At the MACE-MPA-0 (machine-learned potential) level, orthorhombic YbRuO$_3$ [Pnma] shows a mean atomic volume of 11.2 Å3/atom. In experiments on C5H4N2O3S2 (P-1) at ambient pressure, the volume is 11.38 Å³/atom (293 K, diffraction). According to rVV10, triclinic C$_5$H$_4$N$_2$O$_3$S$_2$ [P$\bar{1}$] (4 GPa) (remark: doubtful: the cell isn't fully relaxed) has a mean atomic volume of 9.6 Å3/atom. At the DFT-PBEsol level, Ag8Cu [C2/m] (+1.5% biaxial strain in the (100) plane) shows a mean atomic volume of 16.3 Å3/atom. According to DFT-r2SCAN, La4ZnCdAs8 [I-42m] has a mean atomic volume of 24.7 Å3/atom. At the DFT-r2SCAN level, Sr2CoSbO6 [I4/m] (remark: not the ground state; doubtful) shows a mean atomic volume of 12.5 Å3/atom. According to DFT-r2SCAN, monoclinic Hf$_2$PdSi$_2$ [C2/m] has a mean atomic volume of 16.5 Å3/atom. At the DFT-PBEsol level, cubic Ta$_2$MoMn [Fm$\bar{3}$m] shows a mean atomic volume of 15.2 Å3/atom. At the TPSS level, SrSO3 [P21/m] shows a mean atomic volume of 14.5 Å3/atom. According to MACE-MPA-0 (machine-learned potential), tetragonal Ti$_2$Mo$_2$Ru [I4/mmm] (+2.4% [100] uniaxial strain) has a mean atomic volume of 15.7 Å3/atom. According to DFT-PBEsol, tetragonal Ba$_2$AgAuTe$_2$F$_2$ [P$\bar{4}$m2] has a mean atomic volume of 23.5 Å3/atom. When unstrained WCo3 (P63/mmc) is measured, the volume is 11.69 Å³/atom (diffraction). According to DFT-r2SCAN, D019 WCo3 [P63/mmc] (-2.4% biaxial strain in the (0001) plane) (remark: doubtful) has a mean atomic volume of 11.0 Å3/atom. Experimentally, HfCo2Sn (Fm-3m) has a volume of 15.03 Å³/atom (diffraction). According to DFT (LDA), Heusler HfCo2Sn [Fm-3m] (remark: doubtful) has a mean atomic volume of 14.2 Å3/atom. According to DFT-HSE06, cubic HfNi$_4$Au [F$\bar{4}$3m] has a mean atomic volume of 12.8 Å3/atom. At the rev-vdW-DF2 level, monoclinic Al$_2$Ga$_2$Se$_3$Te$_3$ [P2/m] shows a mean atomic volume of 25.0 Å3/atom. At the DFT-PBEsol level, orthorhombic TiWPtSi$_3$ [Amm2] shows a mean atomic volume of 14.3 Å3/atom. According to DFT-PBEsol, monoclinic GaSc$_2$InN$_4$ [P2/m] has a mean atomic volume of 11.1 Å3/atom. According to r²SCAN+D3(BJ), monoclinic CH$_5$NSe$_2$ [Pc] (4 GPa) has a mean atomic volume of 11.7 Å3/atom. At the PET-OMat-S (machine-learned potential) level, TaCo6Ti5 [Cmmm] shows a mean atomic volume of 13.5 Å3/atom. At the MACE-MPA-0 (machine-learned potential) level, ZnSn2O5 [C2/c] shows a mean atomic volume of 14.4 Å3/atom. According to rVV10, tetragonal CrFe$_5$Cu$_2$ [I4/mmm] (remark: doubtful) has a mean atomic volume of 11.5 Å3/atom. According to DFT-r2SCAN, orthorhombic ordered Ba$_{0.25}$Ca$_{0.75}$O [Cmmm] (1.5 GPa) has a mean atomic volume of 15.5 Å3/atom. According to PBEsol+D3(BJ), rhombohedral Hf$_2$NbMo$_3$ [R$\bar{3}$m] (biaxial ε$_∥$ = -1%, (0001) plane) has a mean atomic volume of 17.2 Å3/atom. According to PET-OMAD-S (machine-learned potential), orthorhombic Sc$_2$Al$_6$AsP$_3$ [Amm2] (remark: doubtful: it relaxed to a cell whose proportions differ from the given one's by over 8%) has a mean atomic volume of 16.8 Å3/atom. According to DFT-PBEsol, orthorhombic MnFe [Cmmm] (biaxial ε$_∥$ = -1.2%, (010) plane) (remark: doubtful) has a mean atomic volume of 10.3 Å3/atom.